First-principles data

| crystal | symmetry | case | measured | method | result |
|---|---|---|---|---|---|
| W3TeI4 | P-1 | - | - | r²SCAN+D4 | net spin moment 0.00 μB per atom |
| Lu3Hf4Nb3O20 | P-1 | - | - | r²SCANh | net spin moment 0.00 μB per atom |
| LiRhO2 | Fd-3m | - | - | G0W0 with spin-orbit coupling | calculated band gap 3.13 eV |
| KCaBiI6 | P312 | - | - | vdW-DF-cx | volumetric mass density 4.29 g/cm³; ΔE vs. competing phases 28 meV/atom |
| U3VSb5 | P63/mcm | - | - | GGA-PBE | formation energy from the elements -0.27 eV atom⁻¹ |
| Sr3Al2Ge2 | Immm | - | - | GGA-PBE | volumetric mass density 3.83 g/cm³; ΔE vs. competing phases -45 meV/atom; atomization energy per atom 3.25 eV atom⁻¹; total density of states (TDOS) at EF 0.28 per eV per atom |
| BiMgO2Cl | P4mm | - | - | r²SCAN+rVV10 | formation energy from the elements -2.06 eV atom⁻¹ |
| KInI2 | R-3m | - | - | r²SCAN | mean atomic volume 44.0 Å³/atom |
| Rb2PtI6 | P4/mnc | - | - | r²SCAN+rVV10 | volumetric mass density 5.40 g/cm³; ΔE vs. competing phases -58 meV/atom; atomization energy per atom 2.74 eV atom⁻¹ |
| MgPdPtCu | P4/nmm | - | - | r²SCAN | bulk modulus 152 GPa |
| SrMgSi | P-62m | - | - | LAK | net spin moment 0.00 μB per atom |
| chalcopyrite lithium gallium selenide | - | - | - | HSE | net spin moment 0.00 μB per atom |
| gallium ferrite | R3m | - | FeGaO3 (orthorhombic Pc2_1n, Pna21): saturation moment per atom 0.09 μB (ceramic, 5 K, vibrating sample magnetometry) | r²SCAN+U | net spin moment 0.00 μB per atom |
| HfFe6P4 | P-6m2 | - | - | r²SCAN | maximum local moment m_max 2.08 μB; saturation magnetic polarisation Js 0.00 T; absolute spin polarisation at the Fermi level 0.0 %; FM stabilisation energy against the most favourable competing order -85 meV per magnetic atom |
| YSCl | Pmmn | - | - | r²SCAN+rVV10 | formation energy from the elements -2.55 eV atom⁻¹ |
| HgMo2F6 | Fm-3m | - | - | r²SCAN | net spin moment 0.00 μB per atom |
| Hg3AsS4Cl | P63mc | - | - | r²SCAN+rVV10 | formation energy from the elements -0.34 eV atom⁻¹ |
| Pd3Pb2Te | Cmcm | - | - | r²SCAN | mean atomic volume 21.9 Å³/atom |
| Y(OH)F2·H2O | Pnma | orbitals: F H O Y | - | r²SCAN+rVV10 | O p-orbital character of the CBM in the freestanding monolayer 9 %; monolayer CBM Y(s) fraction 13 %; proportion of yttrium d states at the conduction-band edge of an isolated monolayer 1 % |
| RbBeH3 | Pm-3m | - | - | r²SCAN | formation energy from the elements 0.07 eV atom⁻¹ |
| K3LuBr6 | R3 | - | - | r²SCAN0 | net spin moment 0.00 μB per atom |
| Mg5As3H | P-43m | - | - | r²SCAN+rVV10 | calculated min. direct gap 1.28 eV |
| Cs2SrCl4 | I4/mmm | - | - | r²SCAN0 | calculated min. direct gap 7.34 eV; volumetric mass density 2.99 g/cm³; ΔE vs. competing phases 16 meV/atom |
| BaCo3O4 | P2/m | - | - | r²SCAN+U | maximum local moment m_max 2.59 μB; saturation magnetic polarisation Js 0.00 T; FM stabilisation energy against the most favourable competing order -24 meV per magnetic atom |
| Li2BaS2 | P-3m1 | - | - | r²SCAN+rVV10 | mean atomic volume 22.5 Å³/atom |
| CuFeF6 | P21/c | - | - | r²SCAN+U | volumetric mass density 3.97 g/cm³; ΔE vs. competing phases -12 meV/atom |
| Rb2AgAuI6 | P21/c | - | - | HSE | calculated min. direct gap 1.11 eV |
| Zn2Ni3ScO8 | R-3m | - | - | r²SCAN | volumetric mass density 5.56 g/cm³; ΔE vs. competing phases 45 meV/atom; atomization energy per atom 4.84 eV atom⁻¹; total density of states (TDOS) at EF 0.21 per eV per atom |
| Lu6NiGa2 | Immm | - | - | r²SCAN | calculated band gap 0.00 eV |
| dicopper antimonide | P4/nmm | - | volume 16.28 Å³/atom (diffraction) | r²SCAN | mean atomic volume 16.1 Å³/atom |
| potassium tantalate | Pm-3m | - | smallest direct gap 4.35 eV (single crystal, spectroscopic ellipsometry), band gap 3.6 eV (perovskite), density 7.012 g/cm³ (cubic perovskite) | r²SCANh | calculated min. direct gap 4.07 eV; calculated electronic band gap Eg with SOC included 3.29 eV; volumetric mass density 7.06 g/cm³; ΔE vs. competing phases -86 meV/atom |
| Ag3BiS2Br2 | R-3m | - | - | r²SCAN+rVV10 | mean atomic volume 22.6 Å³/atom |